First-principles data

## HfSiO4 [I4_1md], lattice parameters set to GeSiO4 values
HSE06@PBE results
computed minimum direct band gap: 5.739 eV

## L10 FePt [P4/mmm]
AM05 results
DOS within ~0.2 eV of EF: 0.651 states/eV per atom
⟨vF⟩: 5.077 10⁵ m/s
DOS spin polarization near EF: -37.54 %
maximum local spin moment: 2.916 μB
experimental value: ordered moment 2.8 μB (for Fe, by neutron diffraction, on a bulk sample)

## Zr3NbO8 [R-3m]
SevenNet-0 (machine-learned potential) results
arithmetic mean of the Voigt and Reuss shear moduli: 87.84 GPa
isotropic Young's modulus in the Voigt–Reuss–Hill (VRH) scheme: 232.3 GPa
C11: 328.3 GPa
C12: 142.6 GPa
C13: 179.2 GPa
C33: 299.7 GPa

## ZnCdGa4Se8 [C2], lattice parameters set to ZnCdAl4Se8 values
r2SCAN+rVV10 results
computed minimum direct band gap: 1.900 eV

## PdNi3Si4 [Pm], uniaxial strain ε = +3.6% along [001]
r2SCAN meta-GGA results
DOS within ~0.2 eV of EF: 0.306 states/eV per atom
E(ε) − E(0): 7.595 meV/atom
axial stress under uniaxial loading (tensile positive): 5.131 GPa

## Mn5Ga3Al2 [C2/m], no spin
DFT (PBEsol) results
DOS within ~0.4 eV of EF: 1.789 states/eV per atom

## Ga3P2As [P3m1], uniaxial strain ε = +2.25% along [0001]
DFT-LDA results
wavenumber of the lowest-lying optical phonon at the Brillouin zone centre (negative if imaginary): 64.43 cm^-1

## InGaSSe, sheet
DFT-LDA results
remark: without LO-TO splitting
maximum zone-center phonon frequency (no LO-TO splitting): 321 cm^-1